1. NbZrCN in #160, in the VZrCN lattice: DFT-r2SCAN lowest optical-branch frequency at the BZ center (negative for an imaginary mode) 193.2 cm^-1
2. PbCdSnS₃ in #156: DFT-r2SCAN lowest optical-branch frequency at the BZ center (negative for an imaginary mode) 41.03 cm^-1
3. Pb₃Si₅ in #121, in the Sn₃Si₅ lattice: DFT-HSE06 lowest optical-branch frequency at the BZ center (negative for an imaginary mode) 48.07 cm^-1
4. SnGeTiO₆ in #149, in the SnGeSiO₆ lattice: MACE-MPA-0+D3(BJ) (machine-learned potential) lowest optical-branch frequency at the BZ center (negative for an imaginary mode) 134.7 cm^-1
5. TiCuRhGa in #119, in the TiIrRhGa lattice: DFT-r2SCAN ⟨d_NN⟩ 2.656 Å, average of the 12 shortest interatomic distances from the Cu site 2.734 Å
6. Y₂Zr₂PbSb in #74: DFT-HSE06 E_f -0.8 eV per atom
7. ordered Sr₀.₅Ca₀.₅O₂ in #5: PET-MAD-S 1.6 (machine-learned potential) (remark: without LO-TO splitting) highest phonon wavenumber at q = 0 (without LO–TO splitting) 884 cm^-1
8. MgZn2CdTe4 in Pm: MS-PBEl E_f -0.5 eV per atom
9. BeCdSe2 in Pmc21: DFT (LDA) (remark: doubtful: it includes the strain energy of another functional's geometry) E_f -0.6 eV per atom
10. TaW₂MoP₄ in #187: PBEsol+SOC (remark: doubtful: it includes the strain energy of another functional's geometry) E_f -0.7 eV per atom
11. Mo₃Co in #223: SevenNet-0 (machine-learned potential) E_f 0.0 eV per atom
12. SrPbSSe in #123: DFT-r2SCAN lattice constant a 4.340 Å, length of lattice vector c 6.094 Å, crystallographic density D_x 5.870 g/cm³, ⟨d_NN⟩ 3.047 Å
13. bismuthinite (Bi₂S₃), under biaxial strain of -0.75% in the (100) plane: GW (G0W0 from r²SCAN) computed band gap 1.9 eV [experiment: unstrained Bi2S3 (orthorhombic, Pnma): band gap = 1.25 eV]
14. Pb₃S₂Se in #15, -2.4% biaxial (001) strain at constant perpendicular cell length: DFT-r2SCAN (remark: without LO-TO splitting) highest phonon wavenumber at q = 0 (without LO–TO splitting) 223 cm^-1
15. SiBiTe₃ in #162: rVV10 volume per atom 35 Å3/atom
16. CuCd₂GaTe₄ in #82: PET-MAD-S 1.6 (machine-learned potential) volume per atom 31 Å3/atom
17. MgZn₂O₃ in #139, under biaxial strain of +0.8% in the (001) plane: PET-MAD-S 1.6 (machine-learned potential) volume per atom 10 Å3/atom
18. Y₂IrNi₃ in #166: DFT-HSE06 C33 211.5 GPa, C44 42.49 GPa, Poisson's ratio (Hill) 0.363, longitudinal sound speed in the polycrystalline material 4.592 km/s, transverse elastic wave velocity in the polycrystal 2.128 km/s, Debye temperature from elastic constants 284.6 K
19. LiInO₂ in #156: DFT-HSE06 computed band gap 3.9 eV [experiment: LiInO2 (tetragonal, I41/amd): band gap = 4.0 eV (powder, UV-vis diffuse reflectance)]
20. B1 CdO, under biaxial strain of +2.4% in the (001) plane: BLYP volume per atom 15 Å3/atom [experiment: unstrained CdO (Fm-3m): volume = 12.94 Å³/atom (diffraction)]
21. GdCo₂Ge₂ in #139: DFT-HSE06 (remark: not the ground state; doubtful: the cell isn't fully relaxed) computed band gap 0.0 eV
22. Li₃Sc₃Ag₃AlGa₂ in #44: DFT-r2SCAN E_f -0.4 eV per atom
23. MgAg₂SiS₄ in #121, at 2 gigapascals: DFT-PBEsol lowest optical-branch frequency at the BZ center (negative for an imaginary mode) 43.49 cm^-1, ε_∞ (isotropic average) 6.144, mean long-wavelength refractive index 2.479, double refraction (n_e − n_o) 0.143
24. Al₂Co₃RhNi₂ in #69: DFT-r2SCAN (remark: doubtful: the cell isn't fully relaxed) E_f -0.3 eV per atom